At the SevenNet-0+D3(BJ) (machine-learned potential) level, Ca3Al2O6 [I4/mmm] shows an enthalpy of formation of -3.1 eV atom⁻¹. As measured, Ca3Al2O6 (Pa-3) has a formation enthalpy of -3590 kJ/mol (298 K, thermochemical tables).
According to HSE03, the (010) surface of Mg2Cd3S4Se [Imm2] (8.2 Å film) has an E_vac − E_VBM of 6.3 eV.
At the DFT (LDA) level, Br on the S site (BrS) (6-fold site) in Nb₃S₄ [No. 176] (site fraction 1/16) shows an electronic density of states near the Fermi level (within about 0.4 eV) of 0.429 states/eV per atom.
At the rVV10 level, Li on the Ta site (LiTa) in TaS₂ [No. 166] (site fraction 1/8) (remark: doubtful) shows an electronic density of states near the Fermi level (within about 0.4 eV) of 0.355 states/eV per atom.
At the hybrid DFT (HSE06) level, C on the N site (C_N) (site 1 of 3) in Ta₃V₂N₅ [No. 187] (site fraction 1/20) shows an electronic density of states near the Fermi level (within about 0.4 eV) of 0.149 states/eV per atom.
At the SevenNet-l3i5 (machine-learned potential) level, CsCd2BO3Cl2 [R32] shows a C44 of 4.88 GPa, a highest Γ-point phonon frequency of the simulation cell of 1171 cm-1, a Poisson's ratio (Voigt–Reuss–Hill average) of 0.323, a longitudinal sound speed in the polycrystalline material of 3.175 km s⁻¹, a transverse acoustic velocity vT in polycrystalline form of 1.624 km s⁻¹ and a θD from elastic constants of 177.3 K.
According to DFT (r2SCAN), Hf₄Ti₂PdSb [No. 6] has a bulk modulus B0 of 126 GPa.
At the HISS level, the (100) surface plane of beta-WP₂ (6.3 Å thick) (remark: doubtful) shows a calculated lowest direct bandgap of 0.375 eV.
At the DFT (r2SCAN) level, the (110) surface plane of USeTe [No. 62] (3.7 Å thick) shows a highest spin magnetic moment among all atomic sites of 2.217 Bohr magnetons.
According to DFT-PBEsol, ScV₄Al₈ [No. 139] has an electronic density of states near the Fermi level (within about 0.4 eV) of 0.711 states/eV per atom.
According to hybrid DFT (HSE06), the (112̄0) surface plane of SrLaPt₂P₂ [No. 164] (8.3 Å thick) has a calculated electronic band gap of 0.0 eV.
According to DFT (LDA), a neutral Sc vacancy (VSc) (site 1 of 2) in Y₂Sc₄InN₇ [No. 12] (relative to the pure elements, supercell of 42 atoms) (remark: doubtful: it includes the strain energy of another functional's geometry) has a ΔEf of 9.9 eV.
At the vdW-DF2 level, ordered YTa₀.₅Nb₀.₅N₂O [No. 5] shows an atomic volume of 13 Å3/atom.
According to SG4, Y₆BS₅ [No. 12] has an electronic density of states near the Fermi level (within about 0.4 eV) of 0.340 states/eV per atom.
At the HLE17 level, a thin film exposing the (0001) face of Pt₂Au (t_film ≈ 14 Å, surface ∥ parent {111}_cubic, outermost Pt → Ir) shows a work function φ of 6.7 eV.
At the MVS level, As on the Si site (AsSi) in Lu₅Si₃ [No. 193] (dopant: As, 16.7%) shows an electronic density of states near the Fermi level (within about 0.4 eV) of 0.441 states/eV per atom.